Calculated properties

GaAgAu4 (P2/m) was studied in DFT-LDA, where its calculated energy gap equals 0.00 eV.

Within HSE06 hybrid DFT, a (100) film of V3C (about 8 Å thick, with W for the outermost V) is found to have a calculated energy gap of 0.00 eV.

Zr2Hf4CN5 (C2/m) was studied in r2SCAN+SOC, where its calculated energy gap equals 0.00 eV.

Within HISS, a Sc5GeTe5(100) slab (C2/m) (18.1 Å film) is found to have a calculated energy gap of 0.00 eV.

Within r2SCAN meta-GGA, a Zn4MgSe5(100) slab (I-4) (9.0 Å film) is found to have a calculated energy gap of 1.77 eV.

Within r2SCAN+D3(BJ), an isolated sheet of CdSbO2F (P21/m) (1 layer) is found to have a calculated energy gap of 2.85 eV.

a Cd2MgSSe2(010) slab (Cmc21) (3.6 Å film) was studied in HISS, where its calculated energy gap equals 3.60 eV.

a Ni5Pt6P(001) slab (Immm) (11.5 Å film) was studied in HSE06 hybrid DFT, where its calculated energy gap equals 0.00 eV.

UK2O4 (I4/mmm) was studied in HSE06 hybrid DFT, where its calculated energy gap equals 3.98 eV.

Within GAM, a Fe3S(100) slab (I-4) (8.9 Å film) is found to have a calculated energy gap of 0.00 eV.

As measured, Pb5S2I6 (C2/m) has a band gap of 1.73 eV (diffuse reflectance). Pb5S2I6 (C2/m) was studied in HSE12s, where its calculated energy gap equals 2.41 eV.

a MgRb2Cl2I2(100) slab (I4/mmm) (10.2 Å film) was studied in DFT (PBEsol), where its calculated energy gap equals 3.33 eV.